Computed values

MnCl2 [C2/m] by LDA (VWN)+U → largest on-site spin moment 4.601 μB
Na2NiTiO4 [P2/m], -0.75% biaxial strain in the (100) plane by DFT-HSE06 → largest on-site spin moment 1.692 μB
rutile iron difluoride, +1% axial strain in the [001] direction by revPBE (remark: doubtful) → largest on-site spin moment 3.539 μB; vs measured: unstrained FeF2 (rutile, P42/mnm): ordered moment = 3.93 μB (single crystal, for Fe, high-energy nonresonant magnetic x-ray diffraction)
Cr3Cu2O7 [P21/m, No. 11] by PBE+U → largest on-site spin moment 2.880 μB
Ti2NbHfO8 [Cmm2, No. 35] by WC → largest on-site spin moment 0.204 μB
Cr2TlKF6 [Fm-3m, No. 225] by AM05 → largest on-site spin moment 3.690 μB
MnO2 [I4/m], spins alternating (001) planes by PBE+U → largest on-site spin moment 2.927 μB; vs measured: MnO2 (rutile, P42/mnm): ordered moment = 2.34 μB (for Mn, neutron scattering)
NiFe2Li3O6 [C2/m, No. 12] by DFT-r2SCAN → largest on-site spin moment 4.020 μB
CrAgTe2 [R3m, No. 160], (0001) plane strained biaxially by +3%, remaining dimensions unchanged by revPBE+U → largest on-site spin moment 3.706 μB
Gd2GeAs2 [Ibam] by PBE+U → largest on-site spin moment 6.910 μB
NaVO2F2 [P21/m] by DFT-r2SCAN → largest on-site spin moment 0.000 μB
NbFeSr4O8 [Cmmm, No. 65] by PBE+U → largest on-site spin moment 4.290 μB
VZnCuO4 [P4122, No. 91] by PBE+U → largest on-site spin moment 1.100 μB
H4NiO2BrCl [Cm, No. 8] by PBE+U → largest on-site spin moment 1.766 μB
hexagonal manganese monotelluride, (0001) plane strained biaxially by +2.4%, remaining dimensions unchanged by SCAN → largest on-site spin moment 4.188 μB; vs measured: unstrained MnTe (NiAs type, P63/mmc): ordered moment = 5 μB (for Mn)
α-europium(II) metaborate by PBE+U → largest on-site spin moment 6.740 μB
Ni9V2Hf [R-3m, No. 166] by DFT-PBE → largest on-site spin moment 0.460 μB
Ti2NiP2O10 [P21/c, No. 14] by PBE+U → largest on-site spin moment 1.800 μB
Co8SrP5 [Pmmn, No. 59] by DFT-PBE → largest on-site spin moment 0.000 μB
CoCl2 (cobalt dichloride) [P-3m1, No. 164], with the lattice vectors of CoBr2 by r2SCAN+rVV10 → largest on-site spin moment 2.633 μB; vs measured: unstrained CoCl2 (rhombohedral, R-3m): ordered moment = 3 μB (for Co, neutron diffraction)
VTl5F9 [Pmc21, No. 26] by DFT-r2SCAN → largest on-site spin moment 0.970 μB
MoBaP2O8 [C2/m, No. 12] by PBEsol+U → largest on-site spin moment 1.623 μB; vs measured: ordered moment = 1.42 μB (for Mo, with a calculated covalent form factor, at 1.5 K, by neutron diffraction, on a powder)
NiCl2 (nickel dichloride) [P-3m1, No. 164] by rev-vdW-DF2 → largest on-site spin moment 1.423 μB; vs measured: NiCl2 (R-3m): ordered moment = 2.11 μB (for Ni)
TiHfNi2O6 [R3, No. 146], ε_biax = -1.6% in the (0001) plane by DFT-PBEsol → largest on-site spin moment 1.512 μB
AlV2O4 [I41/amd, No. 141], ε_biax = -1% in the (001) plane by DFT-PBE → largest on-site spin moment 1.621 μB, strain energy per atom 2.248 meV per atom, mean in-plane stress (negative in compression) -3.606 GPa
Ni8Co8V6Ge7 [Fm-3m, No. 225] by DFT-PBE → largest on-site spin moment 0.290 μB
Fe2Co4InAl [R-3m], +2.4% biaxial strain in the (0001) plane by DFT (LDA) → largest on-site spin moment 2.892 μB
MnS2 [Pnnm], +1.5% uniaxial strain along [100] by DFT-PBEsol → largest on-site spin moment 1.058 μB, strain energy per atom 2.280 meV per atom, uniaxial stress σ (positive in tension) 3.711 GPa; vs measured: unstrained MnS2 (Pa-3): ordered moment = 5 μB (for Mn, 4.2 K)
SnMn12Ti3 [Cm, No. 8] by DFT-PBE → largest on-site spin moment 2.370 μB
AlFeLa2O6 [Pmmm, No. 47] by vdW-DF-C09 (remark: doubtful) → largest on-site spin moment 2.147 μB
RbBaMnO3 [Cmce] by DFT-r2SCAN → largest on-site spin moment 3.630 μB
Cr3Ti4N7 [C2/m, No. 12], with the lattice vectors of Zr4Cr3N7 by HSE03 (remark: doubtful) → largest on-site spin moment 3.086 μB